Simulation summary

monoclinic Be₂Si₂BiSb₃ (C2, #5); r2SCAN meta-GGA; cell volume per atom: 25 Å^3/atom
monoclinic Ga₃SiCN₃ (Pm, #6); r2SCAN meta-GGA; cell volume per atom: 11 Å^3/atom
monoclinic NaH₂N (C2, #5); MACE-MPA-0 (machine-learned potential); cell volume per atom: 11 Å^3/atom; vs experimental value: NaH2N (Fddd): volume = 11.79 Å³/atom (diffraction)
monoclinic Hf₂Mg₂GeO₈ (C2, #5); mBEEF; cell volume per atom: 12 Å^3/atom
L11 CuPt, at 6 GPa; r2SCAN meta-GGA; cell volume per atom: 13 Å^3/atom
TiRhSi (P63/mmc); PET-OMAD-S (machine-learned potential); cell volume per atom: 14 Å^3/atom
hexagonal PdTiGe (P6̄2m, #189), +3.6% biaxial strain in the (0001) plane; HSE06 hybrid DFT; cell volume per atom: 16 Å^3/atom; vs experimental value: unstrained PdTiGe (P-62m): volume = 15.52 Å³/atom (293 K, diffraction)
MgZnO2 (P-6m2), +1.6% uniaxial strain along [1-100]; PET-MAD-S 1.6 (machine-learned potential); cell volume per atom: 11 Å^3/atom